{"formula": "HfV2NbN4", "sg": "P-6m2", "xc": "vdW-DF-cx", "D(E) averaged from about 0.2 eV below to about 0.2 eV above E_F [states/eV per atom]": 0.264}
{"formula": "Ta3WC2", "sg": "P3m1", "xc": "PET-MAD-S 1.6 (machine-learned potential)", "Voigt–Reuss–Hill shear modulus [GPa]": 126.3, "E_VRH [GPa]": 327.1, "C11 [GPa]": 447.3, "C12 [GPa]": 158.0, "C13 [GPa]": 177.9, "C33 [GPa]": 474.1}
{"formula": "B1 cadmium telluride", "observed": "bulk modulus = 68.7 GPa (6-coordinate, high-pressure phase)", "xc": "DFT (PBEsol)", "bulk modulus B [GPa]": 57}
{"formula": "rock-salt hafnium nitride", "sg": "Fm-3m", "case": "-1.2% isotropic strain within the (110) plane", "observed": "unstrained HfN (Fm-3m): volume = 11.53 Å³/atom (diffraction)", "xc": "DFT (PBE)", "cell volume per atom [Å³/atom]": 11.4}
{"formula": "ZrWAlC", "sg": "P63mc", "xc": "MACE-MPA-0 (machine-learned potential)", "lowest zone-center optical phonon frequency (negative if imaginary) [cm^-1]": 55.61}
{"formula": "cristobalite-type boron phosphate", "case": "+0.5% isotropic strain within the (001) plane", "observed": "unstrained BPO4 (I-4): volume = 10.38 Å³/atom (diffraction)", "xc": "DFT (LDA)", "cell volume per atom [Å³/atom]": 10.2}
{"formula": "silicon carbide", "sg": "P3m1", "case": "+1.5% isotropic strain within the (0001) plane", "observed": "unstrained SiC (R3m): volume = 10.33 Å³/atom (diffraction)", "xc": "PET-OMat-S (machine-learned potential)", "cell volume per atom [Å³/atom]": 11.2}
{"formula": "zinc-blende gallium phosphide", "xc": "DFT (PBEsol)", "maximum phonon frequency at Γ (simulation cell) [cm^-1]": 359.5}
{"formula": "TiNi2Al", "sg": "Fm-3m", "xc": "DFT (PBEsol)", "lowest zone-center optical phonon frequency (negative if imaginary) [cm^-1]": 116.2}
{"formula": "CrB-type tantalum monoboride", "observed": "volume = 11.21 Å³/atom (diffraction)", "xc": "MACE-MPA-0 (machine-learned potential)", "cell volume per atom [Å³/atom]": 11.3}
{"formula": "ordered Ga0.5Sc0.5N", "sg": "P3m1", "xc": "DFT (PBEsol)", "C33 [GPa]": 193.1, "C44 [GPa]": 54.09, "Poisson's ratio (Hill)": 0.336, "polycrystalline longitudinal sound velocity [km s⁻¹]": 7.112, "aggregate shear-wave velocity V_S [km s⁻¹]": 3.538, "θ_D from the mean sound velocity [K]": 505.9}
{"formula": "rock-salt BaO", "sg": "Fm-3m", "case": "at 1.5 GPa", "observed": "BaO (Fm-3m) at ambient pressure: a = 5.52 Å; BaO (rock salt, Fm-3m) at ambient pressure: density = 6.001 g/cm³ (296 K, X-ray density)", "xc": "DFT (PBEsol)", "lattice parameter a [angstrom]": 5.456, "D_calc [g/cc]": 6.272, "average nearest-neighbor distance [angstrom]": 2.728, "min. Ba–1NN distance [angstrom]": 2.728, "d_max from Ba to its first coordination shell [angstrom]": 2.728, "ΔV/V_0 [%]": -1.823}
{"formula": "Sb2AlP3", "sg": "I-4m2", "xc": "DFT (PBEsol)", "cell volume per atom [Å³/atom]": 24.8}
{"formula": "B3 aluminum arsenide", "case": "-3.6% [110] uniaxial strain, lateral dimensions fixed", "xc": "PET-OMAD-S (machine-learned potential)", "E_strained − E_unstrained [meV per atom]": 12.12, "longitudinal stress in uniaxial tension (+) or compression (−) [GPa]": -4.800}
{"formula": "zinc-blende GaAs", "sg": "F-43m", "case": "-3% biaxial strain in the (111) plane", "observed": "unstrained GaAs (F-43m): band gap = 1.43 eV (bulk)", "xc": "GW (G0W0@LDA)", "calculated bandgap [eV]": 1.13}
{"formula": "zinc germanium nitride", "sg": "R-3m", "case": "+1.2% isotropic strain within the (0001) plane", "xc": "mBJ", "m_e* [mₑ]": 0.37}
{"formula": "AlBNP", "sg": "P3m1", "case": "-1.5% uniaxial strain parallel to [1-100]", "xc": "DFT (PBEsol)", "lattice parameter a [angstrom]": 3.122, "lattice parameter c [angstrom]": 5.315, "D_calc [g/cc]": 3.035, "average nearest-neighbor distance [angstrom]": 1.759, "min. B–1NN distance [angstrom]": 1.592, "d_max from B to its first coordination shell [angstrom]": 1.592}
{"formula": "calcite-type magnesium carbonate", "case": "+0.8% isotropic strain within the (10-10) plane", "observed": "unstrained MgCO3 (R-3c): volume = 9.31 Å³/atom (297 K, diffraction)", "xc": "DFT (PBEsol)", "cell volume per atom [Å³/atom]": 9.4}
{"formula": "ordered ScAs0.75P0.25", "sg": "Pm-3m", "xc": "PET-OMAD-S (machine-learned potential)", "bulk modulus B [GPa]": 93}
{"formula": "delafossite ScCuO2", "sg": "R-3m", "xc": "DFT (LDA)", "Voigt–Reuss–Hill shear modulus [GPa]": 47.26, "E_VRH [GPa]": 129.2, "C11 [GPa]": 231.7, "C12 [GPa]": 79.61, "C13 [GPa]": 121.7}
{"formula": "ordered GaP0.5Sb0.5", "sg": "R-3m", "xc": "PW91", "D(E) averaged from about 0.2 eV below to about 0.2 eV above E_F [states/eV per atom]": 0.421, "mean Fermi velocity ⟨v_F⟩ [10⁵ m/s]": 9.495, "unscreened plasma energy averaged over polarisation directions [eV]": 7.859, "bare in-plane plasma frequency ω_p,ab [eV]": 8.028, "unscreened plasma frequency along c [eV]": 7.510, "direction-averaged ρλ [10⁻¹⁶ Ω m²]": 8.906}
{"formula": "WSiC2", "sg": "P3m1", "xc": "DFT (PBEsol)", "bulk modulus B [GPa]": 240}
{"formula": "lanthanum oxyselenide", "sg": "P-3m1", "xc": "DFT (PBEsol)", "remark": "without LO-TO splitting", "ω_max(Γ) [cm^-1]": 387}
{"formula": "KO3Br", "sg": "R3m", "case": "(0001) in-plane biaxial strain of +3.6%, no out-of-plane cell relaxation", "xc": "hybrid DFT (HSE06)", "remark": "doubtful: the step to a band edge, which was taken from another method's bands, may not hold here", "calculated E_g (direct) [eV]": 5.458}